* Bi₂OSCl₂ in P-4m2: PBE calculated E_gap 1.2 eV
* Fe₂PtPdNi₈ in Pm, uniaxially strained by -4.5% along [001]: SevenNet-l3i5 (machine-learned potential) cell volume per atom 12 Å3/atom
* HgCdSTe in R3m, under biaxial strain of -1.5% in the (10-10) plane: PBEsol cell volume per atom 29 Å3/atom
* Ni₄SiGe₃ in Pm, under biaxial strain of -2.4% in the (100) plane: PET-OMAD-S (machine-learned potential) cell volume per atom 13 Å3/atom
* calcium cyanamide in R-3m, uniaxially strained by -1.2% along [11-20]: PBE (remark: without LO-TO splitting) highest phonon wavenumber at q = 0 (without LO–TO splitting) 2053 cm^-1 [measured: unstrained CaCN2 (R-3m): highest zone-centre phonon = 2031 cm⁻¹ (powder, IR absorption)]
* ZnSiPBi in R3m, pressurized to 0.5 GPa: PBE cell volume per atom 25 Å3/atom
* SnMoSe₄ in P2/m: LDA density of states within about 0.2 eV of the Fermi energy 0.542 states/eV per atom
* HZO in P-4m2, uniaxially strained by -1.6% along [001]: HSE06@PBE calculated E_gap 6.1 eV
* MoFeIr₂B₂ in Pmn2₁, under biaxial strain of -1% in the (010) plane: PBEsol d_max from Ir to its first coordination shell 2.301 Å, out-of-plane strain normal to (010) 1.332 %
* Sr₂TiTaO₆ in P4/mmm: WC formation enthalpy -3.4 eV/atom
* GeSnSe₄, freestanding sheet: PBE calculated lowest direct bandgap 0.474 eV
* V₂STe₂ in P3m1, -3.6% biaxial (0001) strain at constant perpendicular cell length: PBE (remark: doubtful) density of states within about 0.4 eV of the Fermi energy 0.620 states/eV per atom, maximum atom-resolved spin moment 0.876 Bohr magnetons, ΔE vs. the undeformed cell 42.79 meV atom⁻¹
* FeSi-type cobalt monosilicide: PBEsol lattice parameter a 4.383 Å, theoretical density 6.864 g/cm3, average nearest-neighbor distance ⟨dNN⟩ 2.296 Å [measured: a = 4.447 Å (FeSi type (B20), X-ray diffraction), density = 6.5 g/cm³ (B20)]
* Si5CGe4 in R3m, +1% uniaxial strain along [0001]: r²SCAN cell volume per atom 19 Å3/atom
* TiMoSe3Te, sheet: WC (remark: doubtful) work function Φ 5.5 eV
* HfTiS₄ in Pc: HSE06 calculated E_gap 1.3 eV
* bismuth telluride in R-3m, under biaxial strain of +0.8% in the (0001) plane: PBE+D3(BJ) min. optical phonon freq. at Γ (imag. as negative) 42.04 cm^-1
* TaNbVC₂ in R3m, uniaxially strained by +1.5% along [0001]: r²SCAN density of states within about 0.2 eV of the Fermi energy 0.385 states/eV per atom, ΔE vs. the undeformed cell 3.253 meV atom⁻¹, σ_uniaxial (tensile > 0) 5.685 GPa
* strontium lanthanum gallate in I4mm, under biaxial strain of +0.75% in the (110) plane: PBEsol (remark: doubtful) directionally averaged hole effective mass (harmonic mean) 2.325 mₑ
* CrCoAs in P4/nmm, under biaxial strain of +1.5% in the (001) plane: PBEsol magnetization M 0.7 μ_B/atom
* V₆GaGe in Pm-3, under biaxial strain of -1% in the (001) plane: PBEsol theoretical density 7.069 g/cm3, average nearest-neighbor distance ⟨dNN⟩ 2.388 Å, shortest center-to-vertex distance in the Ga coordination polyhedron 2.638 Å, d_max from Ga to its first coordination shell 2.661 Å, out-of-plane strain normal to (001) 1.470 %
* Cd₃S₂Se in P3m1: PBEsol cell volume per atom 26 Å3/atom
* lithium aluminate in P3m1: LAK calculated E_gap 3.0 eV
* TiAl2 in Cmmm, -3.6% biaxial strain in the (001) plane, other dimensions held: PET-OMAD-S (machine-learned potential) ΔE vs. the undeformed cell 32.91 meV atom⁻¹, mean in-plane stress (negative in compression) -10.39 GPa